[DD-RSH-CAM with spin-orbit coupling] PoO₄Te [Pca2₁]: calculated bandgap energy = 2.95 eV
[r2SCAN+U] Mo₈AuY₇Ba₁₆O₄₈ [C2/m]: density = 6.33 g/cm^3, ΔE vs. competing phases = 34 meV atom⁻¹
[hybrid DFT (HSE06)] SrBePF [P4/nmm]: calculated bandgap energy = 2.01 eV
[an estimate of Ce³⁺'s light (PBEsol ΔSCF and a learned potential's force constants, scaled to measurement)] KGdC₂O₆ [C2/c]: est. Ce(III) 5d-to-4f transition energy in emission = 3.17 eV
[r2SCAN+rVV10] CoMg₂LiAs₂ [P4̄m2]: density = 3.96 g/cm^3, cohesive energy = 3.19 eV per atom, density of states at the Fermi level = 0.054 per eV per atom
[hybrid DFT (HSE06)] pyrochlore cadmium pyrotantalate: calculated minimum direct band gap = 4.11 eV, density = 8.27 g/cm^3, ΔE vs. competing phases = -24 meV atom⁻¹
[r2SCAN+rVV10] In₂SbSe₂ [P3̄m1]: atomic volume = 30.9 A^3/atom
[RPBE] MoNi20Zn2B6 [Fm-3m], (111) surface (remark: on (111), with the saddle 0.15 eV below the gas): dissociative adsorption barrier of gas-phase H₂ (RPBE) = 0.00 eV
[DFT (r2SCAN)] Ac₂O₂S [P3̄m1]: energy gain upon hole self-trapping = 0.22 eV, position of the hole polaron level relative to the valence band edge = 0.82 eV
[hybrid DFT (HSE06)] NaSr(BF4)(SO4) [Pmmn]: atomic volume = 13.7 A^3/atom
[DFT (r2SCAN)] CuZnSiP5 [I-4]: atomic volume = 17.9 A^3/atom
[hybrid DFT (HSE06)] CdCa₃O₄ [I4/mmm]: atomic volume = 13.6 A^3/atom
[DFT (r2SCAN)] RuNiMo₂ [Pmmn]: elastic shear modulus = 116 GPa, E = 305 GPa
[DFT (r2SCAN)] Co16BeAl15 [Cmmm]: elastic shear modulus = 133 GPa, E = 317 GPa
[DFT (PBEsol)] Ga₅Co₂LiK [I4/mcm] (remark: the magnetic order is undecided): magnetic moment = 0.08 μ_B/atom
[r2SCAN+rVV10] Th2CAs [R-3m]: ΔH_f = -1.02 eV per atom
[DFT (r2SCAN)] Th₃Sr₂CSb₃ (101̄0) [P6₃/mcm]: surface energy = 0.74 J/m2
[G0W0@r2SCAN (with r2SCAN's spin-orbit coupling added)] GaInO₃ [Pnma]: calculated lowest direct G₀W₀ quasiparticle gap including SOC = 4.01 eV, calculated difference between the direct and fundamental band gaps (G0W0+SOC) = 0.05 eV
[r2SCAN+rVV10] CsCl-type RhMg (100): surface energy = 2.14 J/m2
[DFT (r2SCAN)] LiMg2Al2NbSi2O12 [P21]: ΔH_f = -3.02 eV per atom
[DFT (r2SCAN)] NaNiSi2O6 [C2/c]: density = 3.68 g/cm^3, ΔE vs. competing phases = 68 meV atom⁻¹, cohesive energy = 5.53 eV per atom
[DFT (r2SCAN)] Ir₈Fe [I4/mmm]: largest atomic magnetic moment = 3.07 μ_B, magnetic polarization J = 0.17 T, magnitude of the spin polarization at the Fermi level = 17 %, FM stabilisation energy against the most favourable competing order = 103 meV per magnetic atom
[DFT (r2SCAN)] Hf₃Sc₅N₈ [R3̄m]: atomic volume = 11.4 A^3/atom
[HSEsol] Sn₂ZnCdO₆ [P1̄]: ΔH_f = -1.59 eV per atom